Computed values

Task: estimate the WC result for M'-YTaO4 (P2/c) (started as Pc).
Answer: computed lowest direct bandgap 4.377 eV
Experimentally, YTaO4 (C2/c) has a band gap of 5.0 eV (transmittance).

Task: estimate the MS2 result for Zn2SSe (P3m1).
Answer: CBM effective mass 0.15 m_e

Task: estimate the PBE result for bismuth oxyselenide (Bi2O2Se) (I4/mmm).
Answer: computed band gap Eg 0.2 eV

Q: What does PBE give for YPtSb (F-43m)?
A: The mean atomic volume is 24 Å^3/atom.
Experimentally, YPtSb (F-43m) has a volume of 23.05 Å³/atom (diffraction).

Q: What does PET-OMat-S (machine-learned potential) give for IrCo2Ni (P3m1)?
A: The lowest optical phonon frequency at Γ (imaginary shown as negative) is 96.14 cm-1.

Task: estimate the PBE+rVV10L result for MnNi2Zn (Pmmm).
Answer: formation energy per atom -0.2 eV atom⁻¹

Q: What does PBEsol give for HfNbO4 (Pc)?
A: The crystal density is 8.729 g/cc, the mean nearest-neighbour distance is 2.054 angstrom, the a-axis lattice constant is 4.960 angstrom, the unit-cell edge length b is 5.145 angstrom, the lattice constant c is 5.000 angstrom and the angle between the a and c axes of the conventional cell is 90.68 deg.

Q: What does PBE give for In2GaSbAs2 (Cm) (remark: doubtful: it includes the strain energy of another functional's geometry)?
A: The formation energy per atom is -0.2 eV atom⁻¹.

Task: estimate the TPSS result for Sn7Ge (P-43m).
Answer: DOS at EF 0.085 states/eV per atom

Task: estimate the LDA result for K2SeO (P6_3mc).
Answer: CBM effective mass 0.68 m_e

Task: estimate the r2SCAN result for Pt2Si (I4/mmm) (at 2.5 GPa).
Answer: N(E) within ~0.2 eV of EF 0.236 states/eV per atom and ⟨vF⟩ 11.07 10⁵ m/s

Q: What does PBE give for Ca2CoReO6 (I4/m)?
A: The crystal density is 5.961 g/cc, the mean nearest-neighbour distance is 2.025 angstrom, the a-axis lattice constant is 5.493 angstrom, the lattice constant c is 7.780 angstrom and the average of the 12 shortest interatomic distances from the Ca site is 2.765 angstrom.

Task: estimate the HSE06@PBE result for plumbous fluoride (PbF2) (Fm-3m).
Answer: computed band gap Eg 5.6 eV
When it is measured, the band gap is 5.0 eV (cubic).

Q: What does SevenNet-0 (machine-learned potential) give for vacancy-ordered double perovskite cesium hexaiodoplatinate(IV) (+2.4% isotropic strain within the (111) plane)?
A: The mean atomic volume is 46 Å^3/atom.
Experimentally, unstrained Cs2PtI6 (Fm-3m) has a volume of 38.59 Å³/atom (diffraction).

Q: What does r2SCAN give for BaCaTi2O6 (Amm2)?
A: The mean atomic volume is 12 Å^3/atom.

Task: estimate the PBEsol result for BST 50/50 (BaSrTi2O6) (P4/mmm) (remark: doubtful: it includes the strain energy of another functional's geometry).
Answer: formation energy per atom -3.3 eV atom⁻¹

Q: What does SevenNet-0 (machine-learned potential) give for LuFeAl2O6 (R32) (remark: not the ground state)?
A: The lowest optical phonon frequency at Γ (imaginary shown as negative) is -239.1 cm-1.

Q: What does PET-MAD-S 1.6 (machine-learned potential) give for InCuH2O2 (P-4m2) (at a pressure of 6 GPa)?
A: The mean atomic volume is 10 Å^3/atom.

Task: estimate the PBEsol result for SnZrO3 (R3m) (+0.5% isotropic strain within the (0001) plane).
Answer: a-axis lattice constant 5.914 angstrom, lattice constant c 7.195 angstrom, crystal density 5.896 g/cc, mean nearest-neighbour distance 2.067 angstrom, minimum distance from O to its nearest neighbors 2.027 angstrom and largest O–ligand distance in the first coordination shell 2.225 angstrom

Q: What does LDA give for Al2NP (P3m1) (+2% biaxial strain in the (0001) plane)?
A: The mean atomic volume is 15 Å^3/atom.

Task: estimate the revTPSS result for SrAl2PbO6 (P4/mmm) (at a pressure of 2 GPa).
Answer: N(E) within ~0.2 eV of EF 0.507 states/eV per atom

Q: What does PBE give for cadmium aluminum sulfide (CdAl2S4) (Fd-3m) (at the lattice parameters of CdAl2Se4)?
A: The mean nearest-neighbour distance is 2.589 angstrom and the average of the 4 shortest interatomic distances from the S site is 2.601 angstrom.

Task: estimate the HSE06 result for Na2NiAlF7 weberite.
Answer: magnetic moment 0.2 μ_B/atom
In experiments on Na2NiAlF7 (Imma), the saturation moment per atom is 0.00755 μB (spontaneous moment, extrapolated to 0 K, magnetisation).

Q: What does PBE give for ordered Cd0.75Hg0.25O (C2/m)?
A: The formation energy per atom is -0.8 eV atom⁻¹.

Q: What does PET-MAD-S 1.6 (machine-learned potential) give for Ta4NbC5 (R-3m) (-1.5% biaxial strain in the (0001) plane, other dimensions held)?
A: The E_strained − E_unstrained is 8.817 meV per atom and the average in-plane normal stress (+ tensile, − compressive) is -8.739 GPa.

Task: estimate the PBE result for ordered Sc0.5In0.5N (R-3m) (at a pressure of 6 GPa).
Answer: a-axis lattice constant 3.250 angstrom, lattice constant c 15.57 angstrom, crystal density 6.568 g/cc, mean nearest-neighbour distance 2.262 angstrom, minimum distance from Sc to its nearest neighbors 2.242 angstrom and largest Sc–ligand distance in the first coordination shell 2.242 angstrom

Q: What does HSE06 give for perovskite SrVO3 (remark: doubtful)?
A: The magnetic moment is 0.2 μ_B/atom.

Task: estimate the HSEsol result for BiSbTe3 (P2/m) ([010] axis strained uniaxially by +3%).
Answer: computed band gap Eg 0.3 eV

Q: What does rev-vdW-DF2 give for Zn3GeO4 (R3m)?
A: The formation energy per atom is -1.4 eV atom⁻¹.

Q: What does LDA give for GeSi2N4 (Cc)?
A: The CBM effective mass is 0.63 m_e.

Q: What does PET-OMat-S (machine-learned potential) give for CdCrTe2 (Cm) (remark: not the ground state; doubtful)?
A: The θD^el is 130.3 K.

Task: estimate the PBEsol result for HgPb2Sn (Cm) (at a pressure of 4.5 GPa).
Answer: mean atomic volume 25 Å^3/atom